Simulation summary

When 4H-GaSe is calculated with HSE06, the theoretical minimum direct band gap is 1.88 eV. As measured, GaSe (P63mc) has a band gap of 3.5 eV (film, 1 layer, 77 K, scanning tunnelling spectroscopy).
When LuSeCl in Pmmn is calculated with r2SCAN+rVV10, the V/N is 27.0 A^3/atom.
When PaYBa2O6 in R-3 is calculated with HSE06, the theoretical minimum direct band gap is 5.54 eV.
We ran r²SCAN on Sr2H6BBr in R3m and found that its D_calc is 2.87 g/cm^3, its energy above the lowest-energy combination of other phases is 40 meV atom⁻¹ and its cohesive energy (E_coh) is 3.29 eV/atom.